Simulation summary

When LiAlS2 in R3m (on the lattice of LiGaS2) is calculated with PBE, the average nearest-neighbour interatomic distance is 2.251 Å and the avg. NN distance at the Al site (4 neighbors) is 2.342 Å.
We ran vdW-DF-C09 on Mg2ZnO3 in Pmmm (at 3 GPa) and found that its calculated bandgap is 2.52 eV.
When CsAlO2 in Fd-3m is calculated with PBE, the V/N is 17.3 Å3/atom. As measured, it has a volume of 16.60 Å³/atom (diffraction).
When Ruddlesden-Popper strontium orthostannate in I4/mmm ((001) in-plane biaxial strain of +2%, no out-of-plane cell relaxation) is calculated with PBEsol, the mh* (harmonic average over directions) is 1.344 m_0, the strain energy per atom is 8.787 meV per atom and the half-trace of the in-plane stress tensor (compression negative) is 4.803 GPa.
When Sr₂PbSnO₆ in C2/m is calculated with PBE, the avg. NN distance at the Sr site (12 neighbors) is 2.980 Å.
When 8H-ZnS in P63mc (+2% biaxial strain in the (0001) plane) is calculated with PBEsol, the cell parameter a is 3.863 Å, the c is 24.46 Å, the density is 4.094 g/cc, the average nearest-neighbour interatomic distance is 2.328 Å, the smallest first-neighbour distance of sulfur is 2.326 Å and the first-shell S bond distance (max.) is 2.348 Å. Experimentally, unstrained ZnS (8H, P63mc) has a = 3.82, c = 24.96 Å. Experimentally, unstrained ZnS (wurtzite, P63mc) has a density of 4 g/cm³.
We ran PBEsol on Cs₂LiSbI₆ in Fm-3m (+0.75% equibiaxial strain in (001)) and found that its CBM effective mass is 0.33 m_0.
When 1T-vanadium disulfide in P-3m1 (with the lattice vectors of VSe₂) is calculated with PBE+D3(BJ), the direction-averaged resistivity scaling figure of merit (ρ0λ) is 27.55 10⁻¹⁶ Ω m² and the ab-plane ρ × λ is 19.44 10⁻¹⁶ Ω m².
We ran PBE on ordered GaP₀.₅Sb₀.₅ in P3m1 and found that its lowest optical phonon frequency at Γ (imaginary shown as negative) is 48.87 cm-1.
We ran PBE on ordered Hf₀.₁₂₅Ti₀.₈₇₅Si in Cm and found that its calculated bandgap is 0.00 eV.
When ordered Si₀.₅Ge₀.₅ in Ama2 (under uniaxial strain of +0.8% in the [100] direction) is calculated with PBE0, the calculated bandgap is 1.64 eV. When Si0.5Ge0.5 (alloy, amorphous) is measured, the optical gap is 1.45 eV (film, hydrogenated a-Si,Ge:H, about 50 at.% Ge, glow discharge, Tauc plot).
When GaAlO₃ in R32 is calculated with PBEsol, the CBM effective mass is 0.31 m_0.
When ZnBi₂O₆ in P4₂/mnm is calculated with r2SCAN, the V/N is 12.9 Å3/atom.
When sodium chromite in C2/m (under uniaxial strain of +3% in the [001] direction, other dimensions fixed) is calculated with r2SCAN, the mh* (harmonic average over directions) is 2.555 m_0 and the maximum local spin moment is 2.823 Bohr magnetons.
We ran r2SCAN on AlB₃N₂P₂ in P3m1 and found that its D(E) averaged from about 0.2 eV below to about 0.2 eV above EF is 0.155 states/eV per atom.
We ran LAK on TiNbO₄ in Cmmm and found that its D(E) averaged from about 0.2 eV below to about 0.2 eV above EF is 0.525 states/eV per atom.